- HfPd<sub>7</sub>Ga<sub>2</sub> (I4/mmm, no. 139): r²SCAN V/N 16.1 Å³ per atom
- Na<sub>3</sub>Pm<sub>2</sub>(BO<sub>3</sub>)<sub>3</sub> (Amm2, no. 38): r²SCAN V/N 11.7 Å³ per atom
- SiTeCl (C2/m): r2SCAN+rVV10 distance between the nearest silicon and chlorine atoms 2.06 angstrom, distance between the nearest silicon and tellurium atoms 2.51 angstrom
- ordered SrTe<sub>0.8</sub>S<sub>0.2</sub> (I4/mmm, no. 139): r2SCAN+rVV10 shifted to the HSE06 gap index of refraction at 589 nm for light polarized perpendicular to the c-axis 2.45, refractive index for 589 nm light polarised parallel to the c-axis 2.44
- BiCuW<sub>2</sub>O<sub>8</sub> (P-1, no. 2): r²SCAN hole mass m<sub>h</sub> at 17° off the b-axis 2.8 m0, hole effective mass m<sub>h</sub>* at 16° from the (100) normal 4.5 m0, hole eff. mass (8° from ab-plane normal) 26 m0
- LaPd4In6 (I-42m): r²SCAN CIELAB lightness L* 81, a* coordinate in CIELAB color space 2, CIELAB b* 1, chroma C* 3
- Y<sub>8</sub>Ge<sub>5</sub>S (I-4, no. 82): r²SCAN calculated density 5.43 g/cm³
- cubic FeGe: r²SCAN net magnetization 0.00 μB per atom; vs experimental value: saturation moment per atom = 0.5 μB (cubic B20)
- Mn<sub>3</sub>Pd<sub>5</sub> (P4/mmm, no. 123): r²SCAN ρλ figure of merit along the worst transport axis 31.2 ×10⁻¹⁶ Ω m²
- TiCuZn2 (P4/mmm): r²SCAN V/N 13.9 Å³ per atom
- DyHo<sub>2</sub>YN<sub>4</sub> (P2/m, no. 10): r²SCAN electron DOS effective mass 0.58 m0, 300 K effective density of conduction-band states N<sub>C</sub> 1.1e+19 per cm³, energy of the next conduction band above the lowest one 0.00 eV, effective mass (holes) 0.50 m0, valence-band density-of-states effective mass 1.2 m0, 300 K effective density of valence-band states N<sub>V</sub> 3.2e+19 per cm³
- In<sub>2</sub>(TeO<sub>3</sub>)<sub>3</sub> (Pnma, no. 62): r2SCAN shifted to the HSE06 gap refractive index along the a axis at 589 nm 2.09, refractive index n<sub>b</sub> at 589 nm 2.17, refractive index for 589 nm light polarised parallel to the c-axis 2.20